HSE06 predicts that CsTl(SeO4)2 (R-3) has a calculated smallest valence-to-conduction band separation at the same k-point of 4.00 eV, a calculated band gap including spin-orbit coupling of 3.86 eV and a calculated minimum vertical band gap in the presence of SOC of 3.99 eV.
r2SCAN predicts that ScAg2Sn (Pmmn) has a cell volume per atom of 20.1 Å³/atom.
r2SCAN shifted to the HSE06 gap predicts that low-cristobalite GaPO4 has a static refractive index n(0) of 1.55, an optical dielectric constant of 2.41, an index of refraction at 589 nm of 1.56, an optical birefringence (λ → ∞) of 0.017, a birefringence (λ = 589 nm) of 0.017 and a constringence of 75. Experimentally, GaPO4 (P3121) has an electronic permittivity of 2.57 (optical). Experimentally, GaPO4 (quartz type, P3121) has a refractive index of 1.603 (at 589 nm).
r2SCAN predicts that TiFe6Sn6 (P6/mmm) has a per-atom electron population of the occupied Sn(5p) states of 3.0 and a DOS-weighted average of E − EF over occupied Sn 5p states of -3.77 eV.
HSE06 predicts that K2NaZnB5O10 (C2/c) has a calculated smallest valence-to-conduction band separation at the same k-point of 6.06 eV and a calculated band gap including spin-orbit coupling of 6.01 eV.
r2SCAN predicts that Ag5Zn (Cm) has an electric field gradient (EFG) Vzz at zinc nuclei of -0.50 ×10²¹ V/m², a (Vxx − Vyy)/Vzz at the Zn site of 0.94, a size of the Zn NMR quadrupolar coupling CQ of 1.48 MHz and a highest NQR transition frequency for Zn of 0.394 MHz.
r2SCAN predicts that BaMg2Ag2Sn2 (R-3m) has an optical absorption per unit volume of a small spherical particle in water between 400 and 700 nm of 11 μm²/μm³ and an optical absorption per unit volume of a small spherical particle in water between 700 and 1350 nm of 5.1 μm²/μm³.
r2SCAN predicts that YAl2Ge (P4/mmm) has a Drude plasma frequency of 6.59 eV, a square root of the mean-square Fermi velocity of 9.67 ×10⁵ m/s, a bulk resistivity × electron mean free path of 12.0 ×10⁻¹⁶ Ω m², a minimum plasma frequency of 6.41 eV, a largest principal value of ωp of 6.95 eV and a resistivity–mean free path product along the best axis of 10.6 ×10⁻¹⁶ Ω m².
r2SCAN predicts that KCaLaH6 (P-6) has an in-plane (ab) electron effective mass of 1.9 m_0 and an electron m* (∥ c) of 0.94 m_0.
r2SCAN gives Sc3Zr3MnAs2 (P-62m) an electric field gradient (EFG) Vzz at arsenic nuclei of 0.07 ×10²¹ V/m², a (Vxx − Vyy)/Vzz at the As site of 0.00, a size of the As NMR quadrupolar coupling CQ of 0.522 MHz and a highest NQR transition frequency for As of 0.261 MHz.
r2SCAN predicts that LaCo2GaN (Cmcm) has a C11 of 202 GPa, a C12 of 74.4 GPa, a C13 of 110 GPa, a C22 of 209 GPa, a C23 of 59.5 GPa and a C33 of 191 GPa.
r2SCAN + spin-orbit coupling predicts that LiAgZn2F8 (Cmmm) has a r²SCAN bandgap including SOC of 0.19 eV.